Calculated properties

We ran HSE12 on Sr substituting for La (site 2 of 2) in La2YScO6 (space group R3) (1 in 6) and found that its calculated widest gap near the Fermi level is 5.411 eV, its calculated gap between filled and empty levels is 0.168 eV, its net spin moment of the cell is 1 μB and its largest spin moment on one atom is 0.264 μB.

We ran r²SCAN0 on MnBi2Te4 (space group P-1) (remark: not the ground state; doubtful) and found that its calculated widest gap near the Fermi level is 1.944 eV and its calculated gap between filled and empty levels is 1.944 eV. Experimentally, MnBi2Te4 (R-3m) has a band gap of 0.17 eV (single crystal, 30 K, infrared interband onset).

When the point defect Si_Al in CuAlSTe (space group I2_12_12_1) (1 in 8) is calculated with GGA-PBEsol, the calculated widest gap near the Fermi level is 0.243 eV and the calculated gap between filled and empty levels is 0.000 eV.

We ran TM on MgCd2HgS4 (space group P3m1) and found that its calculated widest gap near the Fermi level is 0.905 eV and its calculated gap between filled and empty levels is 0.905 eV.

When a neutral Sr interstitial in SrPb2F6 (space group Immm) (36-atom cell) is calculated with DD-RSH-CAM, the calculated widest gap near the Fermi level is 3.625 eV and the calculated gap between filled and empty levels is 3.414 eV.

When Hg substituting for Ga (site 2 of 3) in Ga3AlP2Sb2 (space group Pmm2) (4.17% Hg) is calculated with HSE, the calculated widest gap near the Fermi level is 0.624 eV and the calculated gap between filled and empty levels is 0.000 eV.

We ran B3LYP on the point defect V_Pt[0] in Sr2PtH4 (space group I4/mmm) (35-atom cell) and found that its calculated widest gap near the Fermi level is 2.691 eV and its calculated gap between filled and empty levels is 2.691 eV.

When Ca3UO6 (space group R-3) is calculated with HSE, the calculated widest gap near the Fermi level is 4.196 eV and the calculated gap between filled and empty levels is 4.196 eV.

We ran HSE on Hg substituting for Ag (5-fold site) in Ag2Mo2O7 (space group P-1) (1 in 8) (remark: doubtful: a hybrid seldom loses a moment, so this one has probably kept a false state from its start) and found that its calculated widest gap near the Fermi level is 1.477 eV, its calculated gap between filled and empty levels is 0.000 eV, its net spin moment of the cell is 0.000 μB and its largest spin moment on one atom is 0.000 μB. Experiment gives undoped Ag2Mo2O7 (P-1) a band gap of 2.63 eV (diffuse reflectance).

We ran HSE on a neutral Mg vacancy in SrCaMgPSb (space group Cmc21) (30-atom cell) and found that its calculated widest gap near the Fermi level is 1.507 eV and its calculated gap between filled and empty levels is 0.000 eV.

We ran HSEsol on Y3Sc5N8 (space group P2/m) and found that its calculated widest gap near the Fermi level is 0.846 eV and its calculated gap between filled and empty levels is 0.846 eV.

We ran r²SCAN0 on Sc substituting for Ti in Ca4TiN4 (space group P-1) (1 in 4) (remark: doubtful: the run may have ended in a false, metastable or unconverged electronic or spin state) and found that its calculated widest gap near the Fermi level is 2.170 eV, its calculated gap between filled and empty levels is 0.000 eV, its net spin moment of the cell is 0.500 μB and its largest spin moment on one atom is 0.264 μB.